Computed values

When ZrNbGe2 (Immm) is calculated with DFT-PBE, the calculated density is 7.519 g cm⁻³, the mean NN distance is 2.702 angstrom, the lattice parameter along the a axis is 3.804 angstrom, the lattice parameter b is 4.946 angstrom, the c-axis lattice parameter is 7.733 angstrom and the mean Nb-site bond distance (CN = 4) is 2.692 angstrom.
When K2TlInO2Se2 (Pmm2) (+3.6% shear strain between [100] and [001]) is calculated with DFT-PBEsol, the mean NN distance is 2.378 angstrom, the minimum first-shell distance around Se is 2.583 angstrom and the distance from Se to its farthest first-shell neighbor is 2.642 angstrom.
When NbAl (Cmmm) is calculated with DFT-PBEsol, the bulk modulus B is 155 GPa.
We ran MS2 on AgInBi2 (Immm) (under biaxial strain of +2% in the (001) plane, other dimensions fixed) and found that its N(E) within ~0.2 eV of E_F is 0.512 states/eV per atom and its mean Fermi velocity ⟨v_F⟩ is 8.310 10⁵ m/s.
When SnS2 (I-42d) is calculated with PBE+D3(BJ), the E − E_1T is 118.7 meV per atom.
When Fe7CoB4 (Amm2) (at 2.5 GPa) is calculated with MACE-MPA-0 (machine-learned potential), the volume is 8.9 A^3/atom.
We ran DFT-r2SCAN on cubic perovskite PbMoO3 (Pm-3m) and found that its bulk modulus B is 208 GPa.
We ran HSE06@PBE on moissanite-6H (SiC) (sheared by +1.8% between the [11-20] and [0001] axes) and found that its theoretical VBM–CBM gap is 2.90 eV. When unstrained SiC (6H, P63mc) is measured, the band gap is 3.0 eV (UV-Vis-NIR transmission).
We ran DFT-PBEsol on BiAs (F-43m) and found that its N(E) within ~0.2 eV of E_F is 0.467 states/eV per atom and its ΔE relative to R3m is 316.7 meV per atom.
We ran DFT-PBEsol on NbTi3O8 (C2/m) and found that its volume is 10.7 A^3/atom.
When Zr3Co8Al (R3m) is calculated with EAM (force field), the volume is 13.7 A^3/atom.
We ran optB88-vdW on Ga2BiCl (P-6m2) and found that its formation energy per atom is -0.41 eV/atom.
We ran DFT-PBEsol on Gd2O2Te (I4/mmm) (using the La2O2Te cell parameters) and found that its net magnetic moment μ is 2.80 μB per atom.
We ran DFT-PBE on ordered ZnSn0.25Ge0.25Si0.5N2 (P1) (-3% strain applied along the [100] axis) and found that its orientationally averaged effective hole mass (harmonic average) is 0.715 mₑ, its strain-induced change in total energy is 10.19 meV per atom and its uniaxial stress (tension positive) is -9.094 GPa.
When Sn5Si6 (C2/c) (at 6 GPa) is calculated with PET-OMat-S (machine-learned potential), the volume is 20.5 A^3/atom.
We ran MS2 on Ba3Al2Pb2 (Immm) and found that its N(E) within ~0.2 eV of E_F is 0.360 states/eV per atom.